Simulation summary

* MnAl2Sn in P42/mnm: r2SCAN volume 18.2 Å³ per atom
* TlSe-type InTe: r2SCAN+rVV10 volume 32.0 Å³ per atom [expt.: InTe (Fm-3m): volume 29.22 Å³/atom (diffraction)]